At the CHGNet 0.3.0 (machine-learned potential) level, kesterite-type Cu2HgSnS4 shows a volume of 21.8 Å³/atom.
At the r²SCAN level, Cu2CdSnTe4 in I-42m shows a volume of 30.2 Å³/atom.
According to LDA, ZrN in P-62m has a volume of 12.7 Å³/atom. As measured, ZrN (Fm-3m) has a volume of 11.99 Å³/atom (diffraction).
According to HSE06, LiBiF4 in I4_1/amd has a volume of 13.4 Å³/atom. When LiBiF4 (I41/a) is measured, the volume is 13.25 Å³/atom (diffraction).
According to PET-MAD-S 1.6 (machine-learned potential), TaNbN2 in Pmm2 has a volume of 10.8 Å³/atom.
At the MACE-MPA-0 (machine-learned potential) level, LaCu2BiO2Se2 in P4mm (+1.5% equibiaxial strain in (100)) shows a volume of 18.5 Å³/atom.
According to HSE06, PdAuZn in I4mm (+1.5% biaxial strain in the (001) plane) has a volume of 15.5 Å³/atom.
According to r²SCAN, Na2TlPSe4 in I-42m (at a pressure of 6 GPa) has a volume of 23.6 Å³/atom.
According to WC, BaCaN4 in C2 (-3% equibiaxial strain in (001)) has a volume of 14.7 Å³/atom.
According to PBEsol, Ga2Al2Sb3As in Pmm2 has a volume of 27.4 Å³/atom.
At the HSE06 level, TiNb3C2 in P3m1 shows a volume of 13.6 Å³/atom.
According to BEEF-vdW, Mg2RhAl2In in C2/m has a volume of 18.7 Å³/atom.
According to PET-OMAD-S (machine-learned potential), GaAlSb2 in P3m1 has a volume of 28.8 Å³/atom.
At the mBEEF level, Hf2MoAu in P4/mmm shows a volume of 18.1 Å³/atom.
According to vdW-DF3-opt1, A15 Nb3Ir (+0.5% equibiaxial strain in (001)) has a volume of 17.0 Å³/atom. Experimentally, unstrained Nb3Ir (Pm-3n) has a volume of 16.89 Å³/atom (diffraction).
According to PBEsol, Ga2Al4P3Sb3 in P3m1 has a volume of 24.5 Å³/atom.
At the r²SCAN level, HfTiCN in I4_1md shows a volume of 11.0 Å³/atom.
According to GFN1-xTB (tight binding), Ga3AlAs4 in P-4m2 has a volume of 23.4 Å³/atom.
According to PBEsol, BaIr2Cu in R3m (-3.6% biaxial strain in the (0001) plane) has a volume of 21.0 Å³/atom.
According to PBEsol, NaNb3O8 in C2/c has a volume of 12.2 Å³/atom. As measured, NaNb3O8 (Pmmn) has a volume of 14.05 Å³/atom (diffraction).
According to PET-OMAD-S (machine-learned potential), NbAl7 in P2/m has a volume of 16.1 Å³/atom.
At the B3LYP level, chalcopyrite AgInS2 shows a volume of 26.1 Å³/atom. In the lab, it shows a volume of 24.16 Å³/atom (diffraction).
At the SG4 level, B2 PdAl shows a volume of 14.1 Å³/atom.
According to r2SCAN+rVV10, CdZn4Se4Te in Imm2 (at a pressure of 1 GPa) has a volume of 24.2 Å³/atom.
According to HSE06, MgGaAlSeS2Te in P1 (-1.6% equibiaxial strain in (001)) has a volume of 25.3 Å³/atom.
At the optPBE-vdW level, CrMn2Ni in Fm-3m (+3.6% equibiaxial strain in (001)) (remark: doubtful) shows a volume of 12.3 Å³/atom.
According to r²SCAN, Zn2SiO4 in I-42m (+1% uniaxial strain along [001]) has a volume of 12.4 Å³/atom. In the lab, unstrained Zn2SiO4 (R-3) shows a volume of 12.46 Å³/atom (diffraction).
According to PBEsol+D3(BJ), zinc blende ZnTe ([111] axis strained uniaxially by +1.6%) has a volume of 27.0 Å³/atom. In the lab, unstrained ZnTe (F-43m) shows a volume of 28.22 Å³/atom (diffraction).
According to PBEsol, Lu10PN in P2/m has a volume of 24.6 Å³/atom.
According to PET-OMAD-S (machine-learned potential), fluorite-type PtSn2 in Fm-3m (+1.2% biaxial strain in the (110) plane) has a volume of 22.5 Å³/atom. In experiments on unstrained PtSn2 (Fm-3m), the volume is 22.25 Å³/atom (diffraction).
At the HSE03 level, La2IrTe in R-3m shows a volume of 30.2 Å³/atom.
According to vdW-DF3-opt2, ZrAgIn in P6_3/mmc has a volume of 20.2 Å³/atom.